DFT results

## 1T-Te2Zr, substitutional Sc on the Zr site (Sc_Zr), substitution level 1/9
r2SCAN+D3(BJ) results
unit cell dimension a: 3.991 Å
c-axis lattice parameter: 6.691 Å
⟨d⟩ from the doped site to its 6 NNs: 2.908 Å
ΔV_atom/V_atom: 0.044 %

## ordered Sc0.625In0.25Ga0.125N (Cm, #8), substitutional C on the N site (C_N) (site 7 of 8), substitution level 1/32
r2SCAN meta-GGA results
unit cell dimension a: 20.69 Å
unit-cell parameter b: 3.214 Å
c-axis lattice parameter: 5.552 Å
⟨d⟩ from the doped site to its 6 NNs: 2.243 Å
ΔV_atom/V_atom: 0.325 %

## wurtzite CdSe (P6_3mc, #186), substitutional Mo on the Cd site (Mo_Cd), substitution level 1/18
r2SCAN meta-GGA results
unit cell dimension a: 4.331 Å
c-axis lattice parameter: 7.070 Å
⟨d⟩ from the doped site to its 4 NNs: 2.490 Å
ΔV_atom/V_atom: -0.513 %

## h-BN (P6_3/mmc, #194)
r2SCAN+rVV10 results
unit cell dimension a: 2.502 Å
c-axis lattice parameter: 6.461 Å
density: 2.352 g/cm3
average nearest-neighbor distance ⟨d_NN⟩: 1.445 Å
average interlayer spacing: 3.231 Å
measured: a = 2.504, c = 6.661 Å (hexagonal (h-BN)), density = 2.3 g/cm³ (hexagonal, theoretical full density)

## Y3MnAu5 (R-3), Cu substituting for Au (8-fold site), 1 in 20
DFT (PBEsol) results
unit cell dimension a: 8.410 Å
c-axis lattice parameter: 17.87 Å
⟨d⟩ from the doped site to its 2 NNs: 2.691 Å
ΔV_atom/V_atom: -0.383 %

## Ga3Hf3NiRh2 (P-62m, #189)
r2SCAN meta-GGA results
unit cell dimension a: 7.136 Å
c-axis lattice parameter: 3.291 Å
density: 11.54 g/cm3
average nearest-neighbor distance ⟨d_NN⟩: 2.610 Å
shortest nearest-neighbor distance: 2.474 Å

## Ga4Ir2Sc (R-3m, #166), substitutional Zn on the Ga site (Zn_Ga) (10-fold site), substitution level 1/16
r2SCAN meta-GGA results
unit cell dimension a: 4.315 Å
c-axis lattice parameter: 20.86 Å
⟨d⟩ from the doped site to its 10 NNs: 2.768 Å
ΔV_atom/V_atom: -0.082 %

## HfNbSi6Ti (Imm2, #44)
r2SCAN meta-GGA results
unit cell dimension a: 3.214 Å
unit-cell parameter b: 3.281 Å
c-axis lattice parameter: 25.45 Å
density: 6.037 g/cm3
average nearest-neighbor distance ⟨d_NN⟩: 2.651 Å
shortest nearest-neighbor distance: 2.611 Å

## AlGaSe3TeZn (P1, #1), substitutional As on the Te site (As_Te), substitution level 1/5
HSE06 hybrid DFT results
unit cell dimension a: 5.688 Å
unit-cell parameter b: 5.714 Å
c-axis lattice parameter: 6.776 Å
⟨d⟩ from the doped site to its 3 NNs: 2.452 Å
ΔV_atom/V_atom: -0.763 %

## wurtzite-stannite Cu2GeS4Zn, substitutional As on the S site (As_S) (site 1 of 3), substitution level 1/16
r2SCAN meta-GGA results
unit cell dimension a: 7.392 Å
unit-cell parameter b: 6.525 Å
c-axis lattice parameter: 6.206 Å
⟨d⟩ from the doped site to its 4 NNs: 2.354 Å
ΔV_atom/V_atom: 0.966 %

## ErNi4Cd (F-43m)
DFT (PBEsol) results
unit cell dimension a: 6.904 Å

## AlAsCaO (P6_3mc, #186)
r2SCAN meta-GGA results
unit cell dimension a: 3.897 Å
c-axis lattice parameter: 11.28 Å

## Ba2Nb5O9 (P4/mmm, #123), substitutional Ta on the Nb site (Ta_Nb) (5-fold site), substitution level 1/10
r2SCAN meta-GGA results
unit cell dimension a: 4.176 Å
c-axis lattice parameter: 12.24 Å
⟨d⟩ from the doped site to its 5 NNs: 2.085 Å
ΔV_atom/V_atom: -0.156 %

## Y5CS5 (C2/m)
r2SCAN meta-GGA results
unit cell dimension a: 12.29 Å
unit-cell parameter b: 5.449 Å
c-axis lattice parameter: 7.668 Å
density: 4.208 g/cm3
average nearest-neighbor distance ⟨d_NN⟩: 2.634 Å
conventional unit-cell parameter β: 108.6 degrees

## SrAg4Zn (P-6m2), Cu substituting for Ag (8-fold site), 1 in 24
r2SCAN meta-GGA results
unit cell dimension a: 5.755 Å
c-axis lattice parameter: 4.380 Å
⟨d⟩ from the doped site to its 8 NNs: 2.706 Å
ΔV_atom/V_atom: -0.939 %

## Hf2TiS5Se (Cm)
HSE06+D3 results
unit cell dimension a: 13.44 Å
unit-cell parameter b: 3.568 Å
c-axis lattice parameter: 8.698 Å
density: 5.378 g/cm3
average nearest-neighbor distance ⟨d_NN⟩: 2.485 Å
conventional unit-cell parameter β: 107.5 degrees

## WSnS4 (C2/m)
r2SCAN+D3(BJ) results
unit cell dimension a: 24.58 Å
unit-cell parameter b: 3.363 Å
c-axis lattice parameter: 6.237 Å
density: 5.714 g/cm3
average nearest-neighbor distance ⟨d_NN⟩: 2.438 Å
conventional unit-cell parameter β: 103.8 degrees

## BiMgRb (P4/nmm, #129), substitutional Se on the Bi site (Se_Bi), substitution level 1/8
r2SCAN meta-GGA results
unit cell dimension a: 4.967 Å
c-axis lattice parameter: 8.777 Å
⟨d⟩ from the doped site to its 4 NNs: 2.818 Å
ΔV_atom/V_atom: 0.238 %

## monoclinic MoO4Zn, substitutional S on the O site (S_O) (3-fold site), substitution level 1/32
r2SCAN meta-GGA results
unit cell dimension a: 4.729 Å
unit-cell parameter b: 5.799 Å
c-axis lattice parameter: 4.903 Å
⟨d⟩ from the doped site to its 3 NNs: 2.331 Å
ΔV_atom/V_atom: 2.794 %

## MgCu2Zn10 (P-1), Pt substituting for Cu (site 2 of 2), 1 in 4
r2SCAN meta-GGA results
remark: doubtful: the k-mesh, or the interpolation on it, may be too coarse
unit cell dimension a: 5.094 Å
unit-cell parameter b: 6.436 Å
c-axis lattice parameter: 6.703 Å

## AlFO4Se (P-1, #2)
HSE06 hybrid DFT results
unit cell dimension a: 5.228 Å
unit-cell parameter b: 5.259 Å
c-axis lattice parameter: 6.953 Å

## As2In7P2Sb3 (R3m, #160), substitutional Ga on the In site (Ga_In) (site 6 of 7), 3.57% Ga substitution
r2SCAN meta-GGA results
unit cell dimension a: 4.405 Å
c-axis lattice parameter: 75.64 Å
⟨d⟩ from the doped site to its 4 NNs: 2.574 Å
ΔV_atom/V_atom: -0.727 %

## scheelite SrWO4 (I41/a)
HSE06 hybrid DFT results
unit cell dimension a: 5.447 Å
c-axis lattice parameter: 11.99 Å
density: 6.260 g/cm3
average nearest-neighbor distance ⟨d_NN⟩: 1.914 Å
shortest nearest-neighbor distance: 1.778 Å
measured: a = 5.414, c = 11.93 Å (powder, X-ray diffraction), density = 6.35 g/cm³ (scheelite, calculated from X-ray cell)

## Ba5F2N4Nb (Amm2, #38), substitutional P on the N site (P_N) (4-fold site), substitution level 1/16
r2SCAN meta-GGA results
unit cell dimension a: 8.003 Å
unit-cell parameter b: 10.51 Å
c-axis lattice parameter: 6.430 Å
⟨d_NN⟩ at the dopant site: 2.477 Å
ΔV_atom/V_atom: 3.161 %